Formula  Space group  System  Theory  Remark  Result  lab value
ErAgSn  F-43m  -  PBEsol  -  calculated band gap 0.00 eV  -
ordered Mg0.5Hg0.5S  R3m  -1.2% biaxial strain in the (0001) plane  PBEsol  -  lattice constant a 4.048 Å; lattice constant c 19.99 Å; density 5.076 g/cm³; mean distance to the nearest neighbour 2.466 Å; shortest distance from S to its first shell of neighbours 2.445 Å; longest distance from S to its first shell of neighbours 2.529 Å  -
Heusler Cu2NiSn  -  -  PBE  -  volume 14.1 Å³ per atom  volume = 13.26 Å³/atom (diffraction)
PbCaHf2O6  I-42m  -  WC  doubtful: it includes the strain energy of another functional's geometry  energy of formation -3.19 eV per atom  -
HgZnSTe  P3m1  +0.75% biaxial strain in the (0001) plane  PET-OMat-S (machine-learned potential)  -  volume 28.5 Å³ per atom  -
Cr3MnGaSn  P4mm  -  r2SCAN  -  volume 13.0 Å³ per atom  -
Mg2CdWTe6  Fm-3m  -  LDA  doubtful: it includes the strain energy of another functional's geometry  energy relative to the Imm2 structure 444.6 meV/atom  -
ordered Sn0.25Si0.25Ge0.5  P3m1  +2% biaxial strain in the (0001) plane  PET-OMAD-S (machine-learned potential)  without LO-TO splitting  top optical phonon 332 cm⁻¹  -